Simulation summary

[DFT (PBEsol)] CoZrScSi2 (C2/m): atomic volume = 15.5 Å3/atom
[DFT (r2SCAN)] TiPd2Cu4 (C2/m): atomic volume = 13.1 Å3/atom
[DFT-LDA] SbI3Cl8 (P-1): atomic volume = 28.5 Å3/atom; vs measured: volume = 31.29 Å³/atom (diffraction)
[HSE06+D3] SiHBr3 (P63), at 2 GPa: atomic volume = 25.9 Å3/atom
[EAM (force field)] TaTi5 (P-62m), -2.4% uniaxial strain along [0001]: atomic volume = 17.6 Å3/atom
[vdW-DF-cx] In2TeSe (P-3m1): atomic volume = 32.5 Å3/atom
[DFT (PBEsol)] Al5Ni4Rh (P3m1), at 2 GPa: atomic volume = 12.7 Å3/atom
[hybrid DFT (HSE06)] BiNiNb2 (P21/m): atomic volume = 17.9 Å3/atom
[mBEEF] Ag2CaLi2As2 (R-3m), +0.75% uniaxial strain along [0001]: atomic volume = 18.9 Å3/atom
[rVV10] C6H7NS3 (P21/m): atomic volume = 11.8 Å3/atom
[PET-OMat-S (machine-learned potential)] Zr6NiBi2 (P-62m): atomic volume = 22.3 Å3/atom
[DFT (r2SCAN)] Ni2Co3 (P4/mmm): atomic volume = 10.7 Å3/atom
[EAM (force field)] Ta6Mo (I4/mmm), -1.5% biaxial strain in the (110) plane: atomic volume = 17.3 Å3/atom
[vdW-DF3-opt1] WScN3 (R3c): atomic volume = 11.4 Å3/atom
[PET-OMat-S (machine-learned potential)] fcc aluminum: atomic volume = 16.4 Å3/atom; vs measured: volume = 16.41 Å³/atom (diffraction)
[DFT (PBEsol)] AlCu14Mn (P4/mmm): atomic volume = 11.6 Å3/atom